Simulation summary

Ca1 In3 La2 in P-3m1; r2SCAN, with independent particles; imaginary part of the film's refractive index at 365 nm: 2.38; index of refraction of the film at 365 nm: 1.55
Au1 Ge1 Te1 in P2₁3; r2SCAN+rVV10; formation energy: -0.04 eV/atom
pyrite-type MgSe₂; hybrid DFT (HSE06); computed E_gap: 2.67 eV
Nb2 Ni5 in Ibam; r2SCAN, for the best-conducting or the mean polarisation (remark: above a zero of ε1 at 0.66 eV that is too damped to count); lowest plasmon energy for the most conductive or the average polarisation: 15.83 eV
Al1 Cu1 S1 Se1 in Cc; hybrid DFT (HSE06); computed E_gap: 2.68 eV
Ca1 F5 Fe1 (10-4) in P2₁/c; DFT (r2SCAN); surface formation energy: 0.52 J m-2
Ag6 Mn1 Se8 Ta1 in F-43m; DFT (r2SCAN); net magnetic moment μ: 0.00 μ_B/atom
Al2 Ge2 Nd1 in P-3m1; vdW-DF-cx; average volume per atom: 21.4 Å^3/atom; vs experimental value: volume = 21.57 Å³/atom (diffraction)